{"compound": "Zn4IrMn", "space_group": "C2/m", "system": "+1% [100] uniaxial strain", "method": "r²SCAN", "cell length a [Å]": 9.110, "b-axis length [Å]": 4.226, "c [Å]": 5.347, "density [g/cm³]": 10.22, "mean NN distance [Å]": 2.501, "shortest center-to-vertex distance in the Mn coordination polyhedron [Å]": 2.674}
{"compound": "lead(IV) fluoride (PbF4)", "space_group": "I-43m", "system": "under 2 GPa pressure", "method": "r2SCAN+D3(BJ)", "remark": "doubtful", "cell length a [Å]": 5.073, "mean NN distance [Å]": 2.060, "mean distance d_avg of the 4 nearest atoms from the Pb site [Å]": 2.060}
{"compound": "MoZnBa2O6", "space_group": "Fm-3m", "method": "GGA-PBEsol", "cell length a [Å]": 8.065, "density [g/cm³]": 6.736, "mean NN distance [Å]": 2.127, "lab value": "a = 8.103 Å"}
{"compound": "ScGeTe4", "space_group": "Cmc2_1", "system": "under 1.5 GPa pressure", "method": "r2SCAN+rVV10", "cell length a [Å]": 3.911, "b-axis length [Å]": 15.63, "c [Å]": 11.13, "density [g/cm³]": 6.127, "mean NN distance [Å]": 2.733, "shortest center-to-vertex distance in the Sc coordination polyhedron [Å]": 2.933}
{"compound": "C20H19NO4", "space_group": "P-1", "system": "under biaxial strain of -1.2% in the (010) plane", "method": "rVV10", "cell length a [Å]": 9.134, "b-axis length [Å]": 10.02, "c [Å]": 10.69, "density [g/cm³]": 1.376, "mean NN distance [Å]": 1.157, "shortest center-to-vertex distance in the N coordination polyhedron [Å]": 1.029}
{"compound": "ordered Sn0.6Si0.4", "space_group": "R-3m", "system": "under 1 GPa pressure", "method": "r²SCAN", "cell length a [Å]": 4.303, "c [Å]": 52.83, "density [g/cm³]": 4.850, "mean NN distance [Å]": 2.546, "shortest center-to-vertex distance in the Si coordination polyhedron [Å]": 2.340, "longest Si bond length in the first coordination shell [Å]": 2.620}
{"compound": "VRu3", "space_group": "I4/mmm", "method": "r²SCAN", "cell length a [Å]": 3.762, "c [Å]": 7.642, "density [g/cm³]": 10.87, "mean NN distance [Å]": 2.660}
{"compound": "C5FeO5", "space_group": "C2/c", "system": "under biaxial strain of +1% in the (001) plane", "method": "HSE06+D3", "cell length a [Å]": 11.85, "b-axis length [Å]": 6.812, "c [Å]": 9.223, "density [g/cm³]": 1.841, "mean NN distance [Å]": 1.203, "shortest center-to-vertex distance in the Fe coordination polyhedron [Å]": 1.783, "lab value": "C5FeO5 (C2/c): a = 11.71, b = 6.8, c = 9.28 Å (X-ray diffraction, on the paper's own axes)"}
{"compound": "Ga2B3N3P2", "space_group": "I-4m2", "system": "under 6 GPa pressure", "method": "GGA-PBEsol", "cell length a [Å]": 2.854, "c [Å]": 23.82, "density [g/cm³]": 4.722, "mean NN distance [Å]": 1.762, "shortest center-to-vertex distance in the B coordination polyhedron [Å]": 1.641, "longest B bond length in the first coordination shell [Å]": 1.854}
{"compound": "ordered SrSi0.5Ge0.5H6", "space_group": "R-3m", "method": "HSE", "cell length a [Å]": 6.681, "c [Å]": 12.51, "density [g/cm³]": 2.967, "mean NN distance [Å]": 1.741, "shortest center-to-vertex distance in the Si coordination polyhedron [Å]": 1.593, "longest Si bond length in the first coordination shell [Å]": 1.593}
{"compound": "CrCoLi2O4", "space_group": "C2/m", "system": "+1.5% [001] uniaxial strain", "method": "GGA-PBEsol", "cell length a [Å]": 9.546, "b-axis length [Å]": 2.816, "c [Å]": 4.987, "density [g/cm³]": 4.747, "mean NN distance [Å]": 1.963, "shortest center-to-vertex distance in the O coordination polyhedron [Å]": 1.922}
{"compound": "Bi2Sn2InTl", "space_group": "Pm", "method": "GGA-PBEsol", "cell length a [Å]": 5.885, "b-axis length [Å]": 3.395, "c [Å]": 8.507, "density [g/cm³]": 9.522, "mean NN distance [Å]": 3.363}
{"compound": "CuNbO3", "space_group": "R-3", "method": "r²SCAN", "cell length a [Å]": 5.259, "c [Å]": 14.24, "density [g/cm³]": 5.972, "mean NN distance [Å]": 1.949}
{"compound": "C10H9N3", "space_group": "P-1", "system": "at 0.5 GPa", "method": "HSE06+D3", "cell length a [Å]": 7.676, "b-axis length [Å]": 7.864, "c [Å]": 8.186, "density [g/cm³]": 1.346, "mean NN distance [Å]": 1.150, "shortest center-to-vertex distance in the N coordination polyhedron [Å]": 1.157, "lab value": "C10H9N3 (P-1): a = 8.008, b = 8.161, c = 8.197 Å (single crystal, 200 K, single-crystal X-ray diffraction, on the paper's own axes)"}
{"compound": "MoPtGa", "space_group": "Cmmm", "system": "-1% uniaxial strain along [100]", "method": "r²SCAN", "cell length a [Å]": 3.838, "b-axis length [Å]": 11.79, "c [Å]": 4.041, "density [g/cm³]": 13.10, "mean NN distance [Å]": 2.606, "shortest center-to-vertex distance in the Mo coordination polyhedron [Å]": 2.511}
{"compound": "VTaO5", "space_group": "Pmc2_1", "system": "under biaxial strain of +4.5% in the (001) plane", "method": "GGA-PBEsol", "cell length a [Å]": 3.548, "b-axis length [Å]": 12.19, "c [Å]": 5.278, "density [g/cm³]": 4.537, "mean NN distance [Å]": 1.779, "shortest center-to-vertex distance in the Ta coordination polyhedron [Å]": 1.825}
{"compound": "TiScNa2O4", "space_group": "P2/m", "system": "under biaxial strain of +0.8% in the (001) plane", "method": "r²SCAN", "cell length a [Å]": 5.419, "b-axis length [Å]": 3.114, "c [Å]": 5.666, "density [g/cm³]": 3.718, "mean NN distance [Å]": 2.174, "shortest center-to-vertex distance in the Ti coordination polyhedron [Å]": 2.095}
{"compound": "Mn5Au6", "space_group": "Immm", "system": "under 16 GPa pressure", "method": "GGA-PBEsol", "cell length a [Å]": 4.184, "b-axis length [Å]": 6.251, "c [Å]": 12.23, "density [g/cm³]": 15.12, "mean NN distance [Å]": 2.579, "shortest center-to-vertex distance in the Au coordination polyhedron [Å]": 2.521}
{"compound": "TaScSr2O6", "space_group": "P4/mmm", "system": "+1% [001] uniaxial strain", "method": "r²SCAN", "cell length a [Å]": 4.038, "c [Å]": 8.256, "density [g/cm³]": 6.132, "mean NN distance [Å]": 2.139, "shortest center-to-vertex distance in the Ta coordination polyhedron [Å]": 1.953, "longest Ta bond length in the first coordination shell [Å]": 2.019}
{"compound": "Nb5C4N", "space_group": "R-3m", "method": "r²SCAN", "cell length a [Å]": 3.159, "c [Å]": 38.75, "density [g/cm³]": 7.832, "mean NN distance [Å]": 2.221}
{"compound": "ordered In0.2Al0.8P0.8As0.2", "space_group": "I-4", "method": "r²SCAN", "cell length a [Å]": 8.838, "c [Å]": 5.598, "density [g/cm³]": 3.202, "mean NN distance [Å]": 2.394}
{"compound": "2H-niobium(IV) selenide", "system": "+1.5% [1-100] uniaxial strain", "method": "r2SCAN+D3(BJ)", "cell length a [Å]": 3.494, "c [Å]": 12.87, "density [g/cm³]": 6.183, "mean NN distance [Å]": 2.598, "shortest center-to-vertex distance in the Se coordination polyhedron [Å]": 2.598, "longest Se bond length in the first coordination shell [Å]": 2.610, "lab value": "unstrained NbSe2 (2H (C27), P63/mmc): a = 3.44 Å; unstrained NbSe2 (hexagonal, P63/mmc): density 6.3 g/cm³ (298 K)"}
{"compound": "Cu3FeC6N6", "space_group": "P-31m", "system": "under biaxial strain of -0.5% in the (11-20) plane", "method": "GGA-PBEsol", "cell length a [Å]": 6.556, "c [Å]": 6.902, "density [g/cm³]": 2.576, "mean NN distance [Å]": 1.330, "shortest center-to-vertex distance in the Fe coordination polyhedron [Å]": 1.857, "longest Fe bond length in the first coordination shell [Å]": 1.858}
{"compound": "Ta8Nb3", "space_group": "C2/m", "method": "r²SCAN", "cell length a [Å]": 15.54, "b-axis length [Å]": 4.662, "c [Å]": 5.489, "density [g/cm³]": 14.42, "mean NN distance [Å]": 2.838, "angle between the a and c axes of the conventional cell [deg]": 90.22}